BaCa3S4 (barium calcium sulfide) in No. 65 by PET-OMAD-S+D3(BJ) (machine-learned potential) → volume 24 Å³ per atom
Al1 As3 Ga1 In2 Sb1 in No. 25 by optB88-vdW → volume 28 Å³ per atom
Ba-Pt-Cu compound BaPt2Cu3 in No. 191 by PBEsol → volume 17 Å³ per atom
Y-Co-Al compound Y2Co3Al in No. 166 by MS-B86bl → volume 16 Å³ per atom
BaNiCl6 in R-3m by LDA → volume 22 Å³ per atom
wurtzite BeS in P63mc by PET-OMat-S (machine-learned potential) → volume 15 Å³ per atom
As3 Be2 P1 Pb1 Sn1 in No. 1 by r²SCAN → volume 22 Å³ per atom
La-Ti-Pd-Zn compound LaTiPd2Zn in No. 119 by r2SCAN+rVV10 → volume 20 Å³ per atom
C2 Mo3 N3 Ta2 in No. 187 by vdW-DF-cx → volume 10 Å³ per atom
Mg3CdTeS3 in R3m, -1% uniaxial strain along [11-20] by SCAN+rVV10 → volume 25 Å³ per atom
Ta-Ir compound TaIr in No. 63 by PBEsol → volume 16 Å³ per atom [lab value: TaIr (Pmma): volume = 15.47 Å³/atom (diffraction)]
stannite Cu2ZnGeSe4 by SevenNet-l3i5 (machine-learned potential) → volume 23 Å³ per atom [lab value: volume = 21.73 Å³/atom (diffraction)]
AuInSn in F-43m by WC → volume 24 Å³ per atom
C4 Si2 Ta1 Ti1 in No. 156 by PBEsol → volume 12 Å³ per atom
ZnTe in P42/mnm by SevenNet-0 (machine-learned potential) → volume 31 Å³ per atom [lab value: ZnTe (F-43m): volume = 28.08 Å³/atom (diffraction)]
Cu3Au-type TiIr3, (111) biaxial strain, ε = -2% by MACE-MPA-0 (machine-learned potential) → volume 14 Å³ per atom [lab value: unstrained TiIr3 (Pm-3m): volume = 14.36 Å³/atom (diffraction)]
In2Ga2AsP2Sb in P2, at 0.5 GPa by PBEsol+D3 → volume 25 Å³ per atom
Be5 Se2 Te3 in No. 119, 3 GPa by PET-OMat-S (machine-learned potential) → volume 20 Å³ per atom
LiAgZn2 in Fm-3m by PBEsol → volume 14 Å³ per atom
In2Ga in C2/m by SG4 → volume 23 Å³ per atom
TaB in Cmcm, -0.8% biaxial strain in the (001) plane by MACE-MPA-0 (machine-learned potential) → volume 11 Å³ per atom [lab value: unstrained TaB (Cmcm): volume = 11.21 Å³/atom (diffraction)]
InAl2N3 (indium aluminum nitride) in No. 119, 10 GPa by r²SCAN → volume 11 Å³ per atom
alpha-Ga2O3 in No. 167, +1.5% [1-100] uniaxial strain by r²SCAN → volume 10 Å³ per atom [lab value: unstrained Ga2O3 (C2/m): volume = 10.44 Å³/atom (273 K, diffraction)]
ZrF4 (zirconium fluoride) in No. 43 by r²SCAN → volume 15 Å³ per atom [lab value: ZrF4 (P42/m): volume = 12.04 Å³/atom (293 K, diffraction)]
As3 Ga2 In2 P1 in No. 160, (10-10) biaxial strain, ε = +1% by Hartree-Fock → volume 26 Å³ per atom
RuIrGe2 (ruthenium iridium germanide) in No. 26 by LDA → volume 14 Å³ per atom
Cd1 Se3 Te1 Zn3 in No. 25 by Stillinger-Weber (force field) → volume 25 Å³ per atom
Ba1 Mn1 O6 Sr1 W1 in No. 216 by r²SCAN → volume 13 Å³ per atom
Nb2GaC MAX phase in P63/mmc by r²SCAN → volume 14 Å³ per atom
LaCu3Al2 in P6/mmm by PBEsol → volume 16 Å³ per atom
K2CaCl4 (potassium calcium chloride) in No. 12, (010) biaxial strain, ε = +1% by r²SCAN → volume 29 Å³ per atom
Hg2 S3 Te2 Zn3 in No. 160 by SG4 → volume 25 Å³ per atom